rhombohedral AsGaSe₂Te in No. 160; DFT-LDA (remark: doubtful: it includes the strain energy of another functional's geometry); formation energy from the elements -0.18 eV/atom
trigonal Ti₃SnC₂Ge₂ in No. 156; GGA-PBE; formation energy from the elements 0.21 eV/atom
monoclinic CsLiMn₃O₆ (cesium lithium manganese oxide) in No. 5; HSEsol; magnetic moment per atom 0.27 μB/atom
rhombohedral CoNiSi₄ (cobalt nickel silicide) in No. 166, +1.5% [112̄0] uniaxial strain, lateral dimensions fixed; r²SCAN; theoretical VBM–CBM gap 0.00 eV
cubic CaRh₂O₄ (calcium rhodium oxide) in No. 227; HSE06@PBE; theoretical lowest direct bandgap 3.046 eV
monoclinic WGeSiO₆ in No. 3; GGA-PBEsol (remark: doubtful: it includes the strain energy of another functional's geometry); formation energy from the elements -1.85 eV/atom
orthorhombic RuCoPdNi intermetallic in No. 47, (001)-plane biaxial strain: +1.5%; PET-OMat-S (machine-learned potential); strain energy E_s 4.634 meV atom⁻¹; ⟨σ_∥⟩ (tension positive) 3.750 GPa
WVS2Se2 in P3m1; GGA-PBE; D(E) averaged from about 0.2 eV below to about 0.2 eV above E_F 0.267 states/eV per atom; spin polarisation near the Fermi level -39.11 %; largest atomic spin magnetic moment 0.926 Bohr magnetons
monoclinic ordered WSe₀.₂₅S₁.₇₅ in No. 8, (100)-plane biaxial strain: -3%; r²SCAN+D3(BJ); directionally averaged hole effective mass (harmonic mean) 0.820 m0; strain energy E_s 34.12 meV atom⁻¹; ⟨σ_∥⟩ (tension positive) -10.26 GPa
monoclinic PdFe₃ intermetallic in No. 12; MACE-MPA-0 (machine-learned potential) (remark: not the ground state); highest phonon frequency at q = 0 for the cell used in the calculation 230.9 cm⁻¹
cubic ordered Sn₀.₃₇₅Si₀.₆₂₅ in No. 215; PET-OMat-S (machine-learned potential); formation energy from the elements 0.15 eV/atom
trigonal ScGe₂SbTe₅ in No. 156, (0001)-plane biaxial strain: +2.4%; GLLB-SC; directionally averaged hole effective mass (harmonic mean) 0.133 m0
ScGa3O6 in Cm, +3% biaxial strain in the (001) plane; GGA-PBEsol; strain energy E_s 18.51 meV atom⁻¹; ⟨σ_∥⟩ (tension positive) 8.948 GPa
orthorhombic La₃PbVO₈ (lanthanum lead vanadium oxide) in No. 63; PBE+U; largest atomic spin magnetic moment 0.000 Bohr magnetons
orthorhombic SnS (tin sulfide) in No. 62, -2.4% (010) biaxial strain, out-of-plane dimension fixed; HSE (remark: doubtful: the k-points may have missed a band edge, or a crossing of bands); theoretical lowest direct bandgap 1.327 eV; vs observed: unstrained SnS (orthorhombic puckered-layer (Pmcn), Pnma): smallest direct gap 1.28 eV (300 K, polarized reflection/transmission)
cubic TiPtAl₂ intermetallic in No. 225; GGA-PBE; length of lattice vector a 6.243 Å; mass density 8.106 g cm⁻³; average nearest-neighbor distance ⟨d_NN⟩ 2.703 Å; shortest Al nearest-neighbour distance 2.703 Å; maximum distance from Al to its first-shell neighbors 2.703 Å
orthorhombic WTiO₄ (tungsten titanium oxide) in No. 65, +3.38% [100]/[010] shear strain; GGA-PBEsol; average nearest-neighbor distance ⟨d_NN⟩ 1.972 Å; shortest Ti nearest-neighbour distance 1.963 Å; maximum distance from Ti to its first-shell neighbors 1.996 Å
orthorhombic ZnCdSSe in No. 25, uniaxial [001] strain of +0.8%; GGA-PBE; lowest zone-center optical phonon frequency (negative if imaginary) 60.37 cm⁻¹
orthorhombic In₃Ga₂AlSb₆ (indium gallium aluminum antimonide) in No. 21; HSE06+D3(BJ)-ATM; theoretical lowest direct bandgap 0.657 eV
Al2SbAs in P3m1; GGA-PBE; incompressibility 56 GPa
HfZr2SnO8 in Amm2, -1% biaxial strain in the (010) plane; GGA-PBE; cell volume per atom 11.5 Å3/atom
wurtzite BeO in No. 186, (0001)-plane biaxial strain: +0.5%; GGA-PBEsol; strain energy E_s 0.477 meV atom⁻¹; ⟨σ_∥⟩ (tension positive) 2.598 GPa
monoclinic SnGeSi₂O₈ in No. 5; DFT-LDA; electron band mass 0.59 m0
rhombohedral ScIn₃O₆ (scandium indium oxide) in No. 146, +2% [112̄0] uniaxial strain, lateral dimensions fixed; DFT-LDA; electron band mass 0.27 m0
rhombohedral NbZrCN in No. 160; GGA-PBE; cell volume per atom 11.8 Å3/atom
trigonal MgCdZn₈Se₁₀ (magnesium cadmium zinc selenide) in No. 156, (101̄0)-plane biaxial strain: +1.5%; r²SCAN; unit-cell edge length c 33.87 Å; mass density 4.999 g cm⁻³; average nearest-neighbor distance ⟨d_NN⟩ 2.482 Å; shortest Se nearest-neighbour distance 2.466 Å; maximum distance from Se to its first-shell neighbors 2.668 Å; (101̄0) out-of-plane strain -1.265 %
tetragonal WCu intermetallic in No. 123, (001)-plane biaxial strain: -3%; GGA-PBE; D(E) averaged from about 0.2 eV below to about 0.2 eV above E_F 0.657 states/eV per atom; ⟨v_F⟩ 5.608 10⁵ m/s
tetragonal In₂PN in No. 115; MACE-MPA-0+D3(BJ) (machine-learned potential) (remark: without LO-TO splitting); highest optical phonon frequency at Γ 429 cm⁻¹
hexagonal Cs₃NbAl₂C₃ (cesium niobium aluminum carbide) in No. 189; GGA-PBE; cell volume per atom 22.8 Å3/atom
trigonal Li₂ThN₂ (lithium thorium nitride) in No. 147, P = 6 GPa; GGA-PBEsol; lowest zone-center optical phonon frequency (negative if imaginary) 22.21 cm⁻¹; mean electronic dielectric constant ε_∞ 7.191; n_avg (long-wavelength limit, mean over directions) 2.682; linear birefringence (e-ray index minus o-ray index) -0.393
AlB2-type ZrB₂ in No. 191, uniaxial [112̄0] strain of +1.2%; GGA-PBE; unit-cell edge length c 3.534 Å; mass density 6.021 g cm⁻³; average nearest-neighbor distance ⟨d_NN⟩ 2.066 Å; shortest Zr nearest-neighbour distance 2.545 Å; maximum distance from Zr to its first-shell neighbors 2.555 Å; average lateral strain -0.180 %; vs observed: unstrained ZrB2 (C32, P6/mmm): a = 3.169, c = 3.532 Å; unstrained ZrB2 (hexagonal, P6/mmm): density 6.09 g/cm³ (from X-rays)
trigonal GeBi₃SbSe₇ in No. 156; optB88-vdW; theoretical VBM–CBM gap 0.24 eV